Calculated properties

Task: estimate the r2SCAN meta-GGA result for Ni2Pt3 in C2/m.
Answer: magnetic moment per atom 0.59 μB/atom

In experiments on unstrained NiPt (disordered, Fm-3m), the saturation moment per atom is 0.25 μB (disordered, vibrating sample magnetometer).
Q: What does LDA+SOC give for NiPt in R-3m (biaxially strained by -1% in the (11-20) plane)?
A: The magnetic moment per atom is 0.43 μB/atom.

Task: estimate the MS1 result for Zn2BeMnO4 in I-42m.
Answer: magnetic moment per atom 0.62 μB/atom

In the lab, Fe3Sn (P63/mmc) shows a net moment of 1.7 μB/atom (at 2 K, by SQUID magnetometry, on a single crystal).
Task: estimate the AM05 result for D019 Fe3Sn in P63/mmc (+1% uniaxial strain along [1-100]).
Answer: magnetic moment per atom 1.65 μB/atom

Q: What does PBEsol+SOC give for CoV in Pm-3m?
A: The magnetic moment per atom is 0.91 μB/atom.

Task: estimate the B1WC result for CdMnTe2 in P-4m2.
Answer: magnetic moment per atom 1.25 μB/atom

As measured, unstrained MnFe2Si (Fm-3m) has a saturation moment per atom of 0.575 μB (saturation magnetization).
Q: What does HSE06 hybrid DFT give for MnFe2Si in Fm-3m (-0.8% biaxial strain in the (110) plane)?
A: The magnetic moment per atom is 2.28 μB/atom.

Task: estimate the r²SCANh result for TiCrSi3C5 in P3m1 (biaxially strained by +1% in the (0001) plane).
Answer: magnetic moment per atom 0.20 μB/atom